First-principles data

Q: What does PBEsol give for TaRbP2O8 (C2/m)?
A: The volume is 16 Å³/atom.

Task: estimate the r²SCAN result for ScTiFe2 (P4/mmm) (remark: doubtful).
Answer: volume 15 Å³/atom

Task: estimate the r²SCAN result for TaCu (R-3m).
Answer: volume 15 Å³/atom

Q: What does r²SCAN give for ScNbNi4Al2 (P-6m2)?
A: The volume is 14 Å³/atom.

Task: estimate the PBEsol result for IrCo3Fe2Ti6 (I4mm).
Answer: volume 13 Å³/atom

Measurements on HgS (F-43m) find a volume of 25.05 Å³/atom (diffraction).
Q: What does AM05 give for HgS (R3m)?
A: The volume is 26 Å³/atom.

Q: What does PBEsol give for ScBN2 (R3m)?
A: The volume is 10 Å³/atom.

Task: estimate the PBEsol result for Al2Cu3Co3 (Amm2) ((001)-plane biaxial strain: +1.5%).
Answer: volume 12 Å³/atom

Q: What does LDA give for MnCaPH (P63mc) (remark: not the ground state; doubtful)?
A: The volume is 14 Å³/atom.

As measured, C28H22O2S4 (P21/c) at ambient pressure has a volume of 10.96 Å³/atom (173 K, diffraction).
Task: estimate the r2SCAN+D3(BJ)-ATM result for C28H22O2S4 (P21/c) (under 1 GPa pressure).
Answer: volume 10 Å³/atom

Q: What does PET-OMat-S (machine-learned potential) give for Al3NiS6 (R-3)?
A: The volume is 17 Å³/atom.

Task: estimate the r²SCAN result for Bi4Pt4Zr2Hf (I-42m).
Answer: volume 25 Å³/atom

Task: estimate the r²SCAN result for AlSc6N7 (I4/mmm) (under 6 GPa pressure).
Answer: volume 11 Å³/atom

Task: estimate the HISS result for Ni4Y3Ge4 (Immm).
Answer: volume 16 Å³/atom

When C12H16Cl4N2O6Pt (P-1) at ambient pressure is measured, the volume is 11.36 Å³/atom (173 K, diffraction).
Task: estimate the rVV10 result for C12H16Cl4N2O6Pt (P-1) (under 8 GPa pressure) (remark: doubtful: the cell isn't fully relaxed).
Answer: volume 9 Å³/atom

Task: estimate the HSE06 result for LaLiO2 (P4/nmm).
Answer: volume 14 Å³/atom

Q: What does PET-OMat-S (machine-learned potential) give for SnAg2SbTe4 (P2/m)?
A: The volume is 28 Å³/atom.

Q: What does r2SCAN+rVV10 give for Al2AuPd6 (Fmmm)?
A: The volume is 15 Å³/atom.

Task: estimate the LDA result for Ga2SeS (P-3m1).
Answer: volume 22 Å³/atom

Task: estimate the PBEsol result for CrCs2ClBr5 (I4mm) ((001)-plane biaxial strain: -2.4%).
Answer: volume 31 Å³/atom

Task: estimate the PBEsol result for CrTi3HfC5 (R3m) ((0001)-plane biaxial strain: -1.5%).
Answer: volume 10 Å³/atom

Task: estimate the PBEsol result for SnSeO (P31).
Answer: volume 24 Å³/atom

Task: estimate the GFN1-xTB (tight binding) result for MnNb8 (I4/mmm).
Answer: volume 18 Å³/atom

Q: What does HSE06 give for Tl8Al (I4/mmm)?
A: The volume is 29 Å³/atom.